Computed values

* AlLa2N3SrTh (space group No. 107): DFT-r2SCAN bulk modulus 54 GPa
* Cl4Li2Mg (100) surface (space group No. 74): r²SCAN+rVV10 surface energy 0.39 J/m²
* AlGaGeZr (space group No. 119): DFT-r2SCAN density ρ 6.31 g/cc, energy above the convex hull of competing phases 129 meV/atom, cohesive energy of the solid 4.40 eV atom⁻¹, D(EF) 0.19 per eV per atom
* cesium orthotitanate (space group No. 14): DFT-r2SCAN bulk modulus 28 GPa
* Cs20BiAs3S16F8 (space group Cm): HSEsol net magnetization 0.00 μ_B/atom
* FeLi2O12W3 (space group No. 2): r²SCAN+U shear modulus 54 GPa, Young's modulus E 137 GPa
* AgO4V (space group No. 15): DFT-r2SCAN net magnetization 0.00 μ_B/atom
* MgCdAlSi2N5 (space group P21), Cd vacancy: r²SCAN, against HSE06's band edges deepest defect transition level, from the nearer of the VBM and CBM 1.51 eV
* CaCdBe(SO4)F4 (space group I-4m2), gap: HSE06, wavelength: 589, thickness: 500: r²SCAN with independent particles and HSE06's gap α at λ = 589 nm 0.00 per μm, theoretical maximum solar cell efficiency for a film 500 nm thick 0.0 %, independent-particle electronic dielectric constant 2.41, Abbe number 87.5
* chalcopyrite ZnSiP2 (space group I-42d), (100) surface: r²SCAN+rVV10 surface energy 1.28 J/m²
* Al7Cs2Ge3Ir4Ru8Si2 (space group No. 139): r²SCAN+rVV10 density ρ 8.31 g/cc, cohesive energy of the solid 5.75 eV atom⁻¹, D(EF) 0.52 per eV per atom
* Lu3O24PTiV7 (space group No. 1): DFT-HSE06 theoretical band gap 2.65 eV
* As2Cd2Se2Sr3 (space group No. 58): r²SCAN+rVV10 enthalpy of formation -1.36 eV atom⁻¹
* Ag2C2SiTi4 (space group No. 194): DFT-r2SCAN bulk modulus 140 GPa
* Cu3Au-type Pt3Zn: DFT-r2SCAN enthalpy of formation -0.36 eV atom⁻¹
* dysprosia (space group No. 60): DFT-r2SCAN atomic volume 14.0 Å³/atom; vs experiment: Dy2O3 (Ia-3): volume 15.01 Å³/atom (diffraction)